Calculated properties

We ran DFT-PBE on Al2NiLi in No. 225 and found that its lattice parameter along the a axis is 5.888 Å, its theoretical density is 3.892 g cm⁻³, its average nearest-neighbor distance ⟨dNN⟩ is 2.549 Å, its smallest first-neighbour distance of nickel is 2.549 Å and its longest Ni–neighbour distance in the first coordination sphere is 2.549 Å.
When PtIrGeSi in No. 6 is calculated with PET-OMAD-S (machine-learned potential) (remark: without LO-TO splitting), the ω_max(Γ) is 399 cm-1.
We ran DFT-PBEsol on NiMn3F8 in No. 10 and found that its ΔHf is -2.1 eV/atom.
When PbAs2Se2Te2 in No. 166 is calculated with PBE+rVV10L (remark: doubtful: the gap is so narrow that the bands may be inverted), the electron band mass is 0.08 m_e.
We ran DFT-PBEsol on NaGe2 in No. 164 and found that its D(E) averaged from about 0.2 eV below to about 0.2 eV above EF is 0.457 states/eV per atom, its mean Fermi velocity ⟨vF⟩ is 5.040 10⁵ m/s, its Voigt–Reuss–Hill shear modulus is 16.90 GPa, its Young's modulus (Voigt–Reuss–Hill average) is 43.05 GPa, its elastic modulus C11 is 90.00 GPa and its elastic modulus C12 is 24.77 GPa.
We ran DFT (LDA) on Co4YCeSi4 in No. 12 and found that its smallest first-neighbour distance of silicon is 2.232 Å and its longest Si–neighbour distance in the first coordination sphere is 2.492 Å.
We ran DFT-PBE on Sn4Ni8Sr3 in No. 186 and found that its volume per atom is 18 Å³/atom.
When NbAs in No. 109 is calculated with DFT-PBE, the volume per atom is 18 Å³/atom. In experiments on it, the volume is 17.39 Å³/atom (diffraction).